When willemite-II Si3N4 [I-43d] (+1% biaxial strain in the (001) plane) is calculated with PBEsol, the density is 3.430 g/cm³, the mean distance to the nearest neighbour is 1.752 Å, the shortest distance from Si to its first shell of neighbours is 1.752 Å, the longest distance from Si to its first shell of neighbours is 1.755 Å and the strain normal to the (001) plane is -1.077 %. In experiments on unstrained Si3N4 (β, P63/m), the density is 3.1 g/cm³ (ceramic, hot-pressed).
We ran PET-OMat-S+D3(BJ) (machine-learned potential) on AgLiIn2Te4 [P1] and found that its shear modulus (Hill average) is 10.26 GPa, its Young's modulus (Hill average) is 27.70 GPa, its highest zone-centre vibration of the computed cell is 388.4 cm⁻¹, its energy relative to the I-4 order is 29.54 meV/atom, its Poisson's ratio (Hill average) is 0.349 and its longitudinal speed of sound in a polycrystal is 2.853 km/s.
When Pd6NiBi [P4/mmm] (+2% uniaxial strain along [001]) is calculated with PBEsol (remark: doubtful), the magnetocrystalline anisotropy (positive for an easy axis) is -0.053 meV/atom.
We ran MACE-MPA-0 (machine-learned potential) on Ta2IrGe2 [P4/mbm] and found that its elastic constant C44 is 104.3 GPa, its Poisson's ratio (Hill average) is 0.297, its longitudinal speed of sound in a polycrystal is 4.616 km/s, its transverse speed of sound in a polycrystal is 2.479 km/s and its elastic Debye temperature is 325.6 K.
When UPdCu4 [F-43m] is calculated with HSE06, the volume is 14.2 Å³ per atom.
When Sc3CoAg2 [P4/mmm] is calculated with TM, the density of states within about 0.2 eV of the Fermi level is 0.735 states/eV per atom, the spin polarisation near the Fermi level is 6.81 % and the largest spin moment on one atom is 0.944 μB.
When ZrMnTe4 [P-3m1] is calculated with rev-vdW-DF2, the volume is 27.2 Å³ per atom.
We ran HSE06 on L12 Pt3Al (-1% biaxial strain in the (111) plane) and found that its density of states within about 0.2 eV of the Fermi level is 0.496 states/eV per atom and its mean Fermi velocity is 5.330 10⁵ m/s.
We ran LDA on CoCrRhSe4 [Cm] (spins up-up-down) and found that its largest spin moment on one atom is 2.393 μB and its energy relative to the parallel start is 2.212 meV per Cr atom.
We ran PBEsol on ordered Mg0.25Hg0.25Zn0.5S0.75Se0.25 [Cm] and found that its theoretical band gap is 1.07 eV.
We ran PBEsol on Pb2RuTaO6 [P4/mmm] (-2% biaxial strain in the (110) plane) and found that its volume is 12.5 Å³ per atom.
When Mg2SnHg2Te5 [R3m] is calculated with HSE06 (remark: doubtful: it includes the strain energy of another functional's geometry), the formation energy is -0.45 eV per atom.
We ran r2SCAN on Sr3RuS6 [R-3c] and found that its density is 4.094 g/cm³, its mean distance to the nearest neighbour is 2.550 Å, its lattice constant a is 11.62 Å, its lattice constant c is 11.58 Å and its mean distance from the S site to its first shell of neighbours is 2.390 Å.
We ran PBEsol on Fe3Pb4 [C2/m] and found that its volume is 20.1 Å³ per atom.
We ran PET-OMat-S (machine-learned potential) on TiCrMn2Rh12 [I4/mmm] and found that its elastic constant C44 is 179.6 GPa, its Poisson's ratio (Hill average) is 0.172, its longitudinal speed of sound in a polycrystal is 5.577 km/s, its transverse speed of sound in a polycrystal is 3.510 km/s and its elastic Debye temperature is 482.1 K.
When CsSbF4 [C2] is calculated with HSE06, the volume is 22.8 Å³ per atom. Experiment gives CsSbF4 (Pbam) a volume of 20.03 Å³/atom (diffraction).